According to TASK, trigonal CaSrLi2Sb2 (P-3m1, trigonal) has a theoretical band gap of 1.6 eV.
At the HSE06 level, monoclinic Sr4Sb3AsH4 (Cm, monoclinic) shows a theoretical band gap of 0.8 eV.
At the HSE06 level, tetragonal Cr2LaSi2C (P4/mmm, tetragonal) (-1% [001] uniaxial strain) shows a theoretical band gap of 0.0 eV.
According to rVV10, In2Sb2SeSTe4 (P2/m) (on the lattice of Bi2Sb2SeSTe4) has a theoretical band gap of 0.0 eV.
According to B1WC, tetragonal ZnMg3O4 (P4/mmm, tetragonal) (-1.5% [100] uniaxial strain) has a theoretical band gap of 4.2 eV.
At the HISS level, rhombohedral Sn3Si4C3 (R3m, rhombohedral) (+3% equibiaxial strain in (0001)) shows a theoretical band gap of 0.0 eV.
According to HSE06+D3(BJ), trigonal Pt2Sn3S8Se2 (P3m1, trigonal) ([11-20] axis strained by -1.5%, remaining dimensions unchanged) has a theoretical band gap of 0.9 eV.
According to r2SCAN+SOC, Pt2CoAl3 (P4/mmm) (+0.75% uniaxial strain along [110]) has a theoretical band gap of 0.0 eV.
Measurements on ZnLiAs (F-43m) at ambient pressure find a band gap of 1.51 eV. At the TASK level, half-Heusler ZnLiAs (at 3 GPa) shows a theoretical band gap of 1.9 eV.
At the r2SCANh level, cubic LiCsTeO4 (F-43m, cubic) shows a theoretical band gap of 4.6 eV.
As measured, IrBa2O4 (I4/mmm) has a band gap of 0.11 eV (film, 295 K, optical absorption edge). According to LAK, tetragonal IrBa2O4 (I4/mmm, tetragonal) has a theoretical band gap of 0.0 eV.
At the HSE06 level, tetragonal Pt2FeMg (P4/mmm, tetragonal) (-0.5% equibiaxial strain in (001)) shows a theoretical band gap of 0.0 eV.